NiCo3Si8 [Cmmm] by DFT (PBEsol) → lattice constant a 7.519 Å, lattice constant b 10.65 Å, lattice constant c 3.764 Å, density 5.069 g/cm³, mean distance to the nearest neighbour 2.294 Å
Ag2ZnC4N4S4 [C2/c], +0.75% uniaxial strain along [100] by DFT (PBEsol) → lattice constant a 19.62 Å, lattice constant b 7.742 Å, lattice constant c 7.961 Å, density 2.832 g/cm³, mean distance to the nearest neighbour 1.527 Å, shortest distance from C to its first shell of neighbours 1.176 Å
K [Im-3m] by DFT (PBEsol) (remark: doubtful) → lattice constant a 5.211 Å, mean distance to the nearest neighbour 4.513 Å, shortest distance from K to another atom 4.513 Å; vs expt.: a = 5.334 Å (bcc)
Ge5Si9 [R3m] by DFT (PBEsol) → lattice constant a 3.899 Å, lattice constant c 66.77 Å, density 3.491 g/cm³, mean distance to the nearest neighbour 2.373 Å, shortest distance from Ge to its first shell of neighbours 2.390 Å, longest distance from Ge to its first shell of neighbours 2.449 Å
Ge2ZrTiO6 [R3m], +1.2% uniaxial strain along [0001] by DFT (PBEsol) → lattice constant a 5.619 Å, lattice constant c 14.43 Å, density 4.801 g/cm³, mean distance to the nearest neighbour 1.944 Å, shortest distance from Zr to its first shell of neighbours 1.983 Å, longest distance from Zr to its first shell of neighbours 2.239 Å
FeRuBi2O6 [R3], +2% biaxial strain in the (0001) plane by DFT (PBEsol) → lattice constant a 5.730 Å, lattice constant c 12.85 Å, density 9.147 g/cm³, mean distance to the nearest neighbour 2.089 Å, shortest distance from Ru to its first shell of neighbours 2.033 Å, longest distance from Ru to its first shell of neighbours 2.035 Å
pyrochlore Os2Bi2O7 by DFT (r2SCAN) → lattice constant a 10.38 Å, density 10.83 g/cm³, mean distance to the nearest neighbour 2.071 Å
half-Heusler SnNiTh by DFT (r2SCAN) → lattice constant a 6.561 Å, density 9.628 g/cm³, mean distance to the nearest neighbour 2.841 Å; vs expt.: a = 6.54 Å (diffraction)
SnSSe, freestanding sheet by DFT (PBE) → lattice constant a 3.782 Å, mean distance to the nearest neighbour 2.656 Å, height between the outermost atoms 3.076 Å
Ti4NiMgO8 [F-43m] by DFT (PBEsol) → lattice constant a 8.388 Å, density 4.530 g/cm³, mean distance to the nearest neighbour 1.969 Å
AlNi [C2/m], +2% biaxial strain in the (010) plane by DFT (r2SCAN) → lattice constant a 11.33 Å, lattice constant b 2.660 Å, lattice constant c 5.146 Å, density 5.701 g/cm³, mean distance to the nearest neighbour 2.460 Å, shortest distance from Ni to its first shell of neighbours 2.453 Å; vs expt.: unstrained AlNi (B2, Pm-3m): density = 5.9 g/cm³
ZnHgS2 [P3m1], +0.8% uniaxial strain along [0001] by DFT (PBE) → lattice constant a 4.012 Å, lattice constant c 6.739 Å, density 5.834 g/cm³, mean distance to the nearest neighbour 2.424 Å, shortest distance from Zn to its first shell of neighbours 2.353 Å, longest distance from Zn to its first shell of neighbours 2.428 Å
VRb2PAs [Immm] by DFT (PBEsol) → lattice constant a 4.734 Å, lattice constant b 4.891 Å, lattice constant c 11.80 Å, density 3.982 g/cm³, mean distance to the nearest neighbour 2.751 Å
Ta2ScLaO8 [Cm] by DFT (PBEsol) → lattice constant a 14.95 Å, lattice constant b 3.896 Å, lattice constant c 5.496 Å, density 7.009 g/cm³, mean distance to the nearest neighbour 1.980 Å, β of the conventional cell 94.08 °
ScYCe2O6 [P3m1], at 6 GPa by DFT (PBEsol) → lattice constant a 3.649 Å, lattice constant c 11.24 Å, density 6.532 g/cm³, mean distance to the nearest neighbour 2.212 Å, shortest distance from O to its first shell of neighbours 2.007 Å, longest distance from O to its first shell of neighbours 2.987 Å
InBiSe3, freestanding sheet, +1.2% uniaxial strain in its plane, at right angles to a shortest lattice vector by DFT (PBE) → lattice constant a 4.063 Å, lattice constant b 7.200 Å, mean distance to the nearest neighbour 2.795 Å, height between the outermost atoms 6.786 Å, shortest distance from Se to its first shell of neighbours 2.733 Å, longest distance from Se to its first shell of neighbours 3.152 Å